Computed values

Q: What does optB86b-vdW give for LiIn (space group Fd-3m)?
A: The orientation-averaged shear modulus G is 10.6 GPa, the effective isotropic Young modulus Y is 29.0 GPa, the aggregate Poisson's ratio is 0.364, the elastic tensor component C11 is 37.7 GPa, the elastic tensor component C12 is 34.3 GPa and the elastic tensor component C13 is 34.3 GPa.
In experiments on LiIn (Fd-3m), the C11 is 55.89 GPa (single crystal, 293 K, ultrasonic) and the C12 is 41.69 GPa (single crystal, 293 K, ultrasonic).

Q: What does r2SCANh give for BIBO (BiB₃O₆)?
A: The orientation-averaged shear modulus G is 32.5 GPa, the effective isotropic Young modulus Y is 81.2 GPa, the aggregate Poisson's ratio is 0.247, the elastic tensor component C11 is 217 GPa, the elastic tensor component C12 is 68.8 GPa and the elastic tensor component C13 is 66.4 GPa.

Task: estimate the r2SCAN+rVV10 result for C15 ZrMo₂ (space group Fd3̄m).
Answer: orientation-averaged shear modulus G 61.8 GPa, effective isotropic Young modulus Y 168 GPa, aggregate Poisson's ratio 0.360, elastic tensor component C11 271 GPa, elastic tensor component C12 164 GPa and elastic tensor component C13 164 GPa
When it is measured, the shear modulus is 66.1 GPa (longitudinal and transverse sound velocities).

Task: estimate the BEEF-vdW result for spinel ZnCr₂O₄.
Answer: orientation-averaged shear modulus G 68.4 GPa, effective isotropic Young modulus Y 181 GPa, aggregate Poisson's ratio 0.321, elastic tensor component C11 242 GPa, elastic tensor component C12 131 GPa and elastic tensor component C13 131 GPa

Q: What does PBE0 give for A7 Sb?
A: The orientation-averaged shear modulus G is 26.8 GPa, the effective isotropic Young modulus Y is 64.8 GPa, the aggregate Poisson's ratio is 0.207, the elastic tensor component C11 is 103 GPa, the elastic tensor component C12 is 30.1 GPa and the elastic tensor component C13 is 21.3 GPa.
As measured, it has a shear modulus of 20 GPa (trigonal), a Young's modulus of 77.8 GPa, a Poisson's ratio of 0.25 (α-As type), a C11 of 101.3 GPa (single crystal, 295 K), a C12 of 34.5 GPa (single crystal, 295 K) and a C13 of 26.4 GPa (single crystal, ultrasonic pulse echo).

Task: estimate the B3LYP result for topaz-OH (Al₂SiO₄(OH)₂) (space group Pnma).
Answer: orientation-averaged shear modulus G 105 GPa, effective isotropic Young modulus Y 258 GPa, aggregate Poisson's ratio 0.223, elastic tensor component C11 344 GPa, elastic tensor component C12 81.4 GPa and elastic tensor component C13 118 GPa

Task: estimate the rev-vdW-DF2 result for cubic Sc₂O₃ (space group Ia3̄).
Answer: orientation-averaged shear modulus G 82.0 GPa, effective isotropic Young modulus Y 213 GPa, aggregate Poisson's ratio 0.297, elastic tensor component C11 274 GPa, elastic tensor component C12 125 GPa and elastic tensor component C13 125 GPa
Experimentally, it has a shear modulus of 90 GPa (cubic, 293 K), a Young's modulus of 225 GPa (ceramic) and a Poisson's ratio of 0.288 (polycrystal, 99.8% dense, ultrasonic pulse-echo).

Task: estimate the PBE+D3 result for Cr3Si-type Mo₃Si.
Answer: orientation-averaged shear modulus G 142 GPa, effective isotropic Young modulus Y 362 GPa, aggregate Poisson's ratio 0.275, elastic tensor component C11 509 GPa, elastic tensor component C12 147 GPa and elastic tensor component C13 147 GPa
In the lab, Mo3Si (Pm-3n) shows a Young's modulus of 294.2 GPa (293 K) and a C11 of 505 GPa (single crystal, nanoindentation).